crystal; space group; case; theory; remark; result; expt.
LiCaSeF; No. 129; -; PBEsol; -; electron effective mass 0.42 m₀; -
Nb3KRb2O9; No. 156; -; OFR2; -; optical transition energy (median) 5.608 eV; -
TiSnPb2O6; No. 123; -; r2SCAN; -; formation energy -2.07 eV/atom; -
GaVF3; No. 221; (001) plane strained biaxially by +2%; PBEsol; -; "maximum local spin moment 2.235 μ_B; strain energy Es 6.030 meV/atom; average in-plane normal stress (+ tensile, − compressive) 3.431 GPa"; -
In4AuNiLa12; No. 189; -; PET-OMat-S (machine-learned potential); -; "G_VRH 12.23 GPa; Hill-averaged Young's modulus 32.92 GPa; elastic stiffness constant C11 56.80 GPa; elastic stiffness constant C12 25.63 GPa; elastic stiffness constant C13 31.76 GPa; elastic stiffness constant C33 36.28 GPa"; -
Ru6MoCr; No. 187; under uniaxial strain of +3% in the [11-20] direction, other dimensions fixed; TM; -; electronic density of states near the Fermi level (within about 0.2 eV) 1.124 states/eV per atom; -
B2 AlNi; -; -; r2SCAN; -; cell volume per atom 11.7 Å³ per atom; volume 11.96 Å³/atom (diffraction)
Sb2Te3; R-3m; -0.75% biaxial strain in the (10-10) plane; LDA; -; electronic density of states near the Fermi level (within about 0.2 eV) 0.290 states/eV per atom; -
Ta3W2C5; No. 166; -; PBEsol; -; theoretical E_gap 0.00 eV; -
C12Cl8N4S2; C2/m; -; r2SCAN+rVV10; -; cell volume per atom 16.4 Å³ per atom; -
InRh2V2; No. 139; -; r2SCAN+D3(BJ)-ATM; -; formation energy -0.43 eV/atom; -
C4H12Br4FeAs; No. 216; -; HSE06+D3; -; net magnetization 0.23 Bohr magnetons per atom; -
CoMn7; No. 166; -; HSE06; -; theoretical E_gap 0.00 eV; -
C3H3BrN2O3; No. 11; -; HISS; -; electron effective mass 3.95 m₀; -
vacancy-ordered double perovskite Cs2TeBr6; -; under uniaxial strain of -0.75% in the [001] direction; HSE06; -; "mass per unit volume 4.119 g/cm³; average nearest-neighbor distance 2.982 Å; minimum distance from Br to its nearest neighbors 2.702 Å; maximum distance from Br to its first-shell neighbors 2.704 Å"; -
Co4RhTa; No. 216; -; r2SCAN; doubtful; formation energy -0.19 eV/atom; -